First-principles data

| crystal | space group | case | method | mean atomic volume [Å^3/atom] | experiment |
|---|---|---|---|---|---|
| C3 Mo1 Ta1 Ti2 | P-1, #2 | +0.5% (010) biaxial strain | PET-MAD-S 1.6 (machine-learned potential) | 11.9 | - |
| N2 Nb1 Ti1 | P4/mmm, #123 | - | DFT-r2SCAN | 10.2 | - |
| Ag1 Au1 Pt3 | P1, #1 | - | DFT-r2SCAN | 16.0 | - |
| GeC | P3m1 | - | PET-OMat-S (machine-learned potential) | 12.2 | - |
| C1 Ge5 Si10 | P3m1, #156 | - | MACE-MPA-0 (machine-learned potential) | 20.2 | - |
| BaSr2CaTe4 | P2/m | - | MS-PBEl | 39.2 | - |
| Sn2Ge4SeTe5 | C2/m | - | DFT-PBEsol | 26.6 | - |
| Ca1 Hf1 La2 O6 | P-6m2, #187 | - | DFT (LDA) | 15.4 | - |
| Hf2ZrSiO8 | P-42m | - | SevenNet-0 (machine-learned potential) | 10.7 | - |
| Ca1 La2 Zn6 | P6/mmm, #191 | -1.5% [0001] uniaxial strain | DFT-r2SCAN | 22.3 | - |
| Au1 Pd3 | Cmmm, #65 | - | DFT-PBEsol | 15.2 | - |
| Co1 Fe4 Ni3 | P4mm, #99 | +2% (100) biaxial strain | DFT-PBEsol | 11.1 | - |
| Ni5 Pd5 Ta2 | Pmmm, #47 | -3% [010] uniaxial strain | DFT-r2SCAN | 13.4 | - |
| Au6 In5 | C2/m, #12 | - | DFT-PBEsol | 20.5 | - |
| L12 TiPd3 | - | -2.4% (111) biaxial strain | DFT-r2SCAN | 14.3 | unstrained TiPd3 (Pm-3m): volume 13.94 Å³/atom (diffraction) |
| Pb5 S1 Se3 Te1 | R3m, #160 | - | DFT-PBEsol | 28.8 | - |
| Pt1 Se2 Te2 Ti1 | P3m1, #156 | +1.5% [1-100] uniaxial strain | r²SCAN+D3(BJ) | 24.6 | - |
| C12H12Se4 | C2/m, #12 | at 4.5 gigapascals | r²SCAN+D3(BJ) | 9.7 | - |
| CoIn2Ni2 | I4mm | - | PET-OMat-S (machine-learned potential) | 14.7 | - |
| Sr2Zr2N5 | P4/mmm | - | SG4 | 16.0 | - |
| NbZr2C2 | Immm | - | DFT-PBEsol | 14.3 | - |
| higher manganese silicide Mn4Si7 | - | -0.8% [001] uniaxial strain | TM | 11.5 | unstrained Mn4Si7 (P-4c2): volume 12.16 Å³/atom (diffraction) |
| Ta3 Ti2 W3 | Immm, #71 | - | DFT-r2SCAN | 16.8 | - |
| In2 Mg1 N4 Si1 | I-42m, #121 | +0.8% (001) biaxial strain | DFT-PBEsol | 13.0 | - |